Simulation summary

With LDA, we obtain for B8 FeO in P6$_3$/mmc (ε_[11$\bar{2}$0] = +1.5%, uniaxial) a net moment of 0.00 μB per atom.
With WC, we obtain for MnCoPtNi in Pmmm (-1.5% (100) biaxial strain) a net moment of 1.08 μB per atom.
Calculations on VSe in Fm$\bar{3}$m with WC (remark: not the ground state) yield a net moment of 1.38 μB per atom.
With PBE+U, we obtain for CaCo$_2$B$_2$O$_7$ in R3c a net moment of 0.17 μB per atom.
With GGA-PBEsol, we obtain for TiVO$_4$ in I$\bar{4}$m2 (+2.25% (110) biaxial strain) a net moment of 0.16 μB per atom.
With r²SCAN, we obtain for Zr$_2$CrB$_2$ in P4/mbm (remark: not the ground state) a net moment of 0.35 μB per atom.
With LDA, we obtain for Re$_2$Se$_4$Cl$_5$ in P1 a net moment of 0.09 μB per atom.
Calculations on H2MnO2 in C2/m (+2% uniaxial strain along [100]) with LAK yield a net moment of 0.00 μB per atom.
With r²SCAN, we obtain for Cs$_2$LiCoF$_6$ in R$\bar{3}$m (-1% (0001) biaxial strain) a net moment of 0.40 μB per atom.
With GGA-PBEsol, we obtain for yavapaiite-type BaMoP$_2$O$_8$ (+0.8% (001) biaxial strain) a net moment of 0.17 μB per atom.
Calculations on CoCu3 in Pmmm (+3% biaxial strain in the (001) plane, other dimensions held) with GGA-PBEsol yield a net moment of 0.38 μB per atom.
With rSCAN, we obtain for TiNbO$_4$ in I$\bar{4}$m2 a net moment of 0.11 μB per atom.
With r²SCAN, we obtain for Li2VF6 in P-3m1 a net moment of 0.11 μB per atom.
With GGA-PBE, we obtain for ahrensite (Fe$_2$SiO$_4$) (-3% (001) biaxial strain) a net moment of 1.14 μB per atom.
Calculations on Fe$_2$Co in Fmmm with optB86b-vdW yield a net moment of 2.25 μB per atom.
Calculations on 3C-BaRuO$_3$ with LDA yield a net moment of 0.31 μB per atom. As measured, it has a saturation moment per atom of 0.16 μB (3C cubic perovskite).
With GGA-PBE, we obtain for CoZn in P6/mmm (ferromagnetic configuration) a net moment of 0.63 μB per atom.
With PBE+U, we obtain for LiFeZrO$_4$ in Imma a net moment of 0.00 μB per atom.
Calculations on double perovskite Ba$_2$CaIrO$_6$ with LAK yield a net moment of 0.30 μB per atom.
Calculations on Mn3Al2VO8 in C2/m with PBE+U yield a net moment of 0.29 μB per atom.
Calculations on VWO$_5$ in I4mm (P = 6 GPa) with GGA-PBE (remark: doubtful) yield a net moment of 0.02 μB per atom.
Calculations on Co in Fm-3m with RPBE yield a net moment of 1.66 μB per atom. Experiment gives it a saturation moment per atom of 1.7 μB (fcc, bulk phase value).
With GGA-PBE, we obtain for CrPt$_2$Si$_3$ in Pmc2$_1$ a net moment of 0.00 μB per atom.
With r²SCAN, we obtain for EuSe in Fm$\bar{3}$m a net moment of 3.50 μB per atom. Measurements on EuSe (Fm-3m) find a saturation moment per atom of 3.35 μB (powder, saturation magnetization extrapolated to 0 K).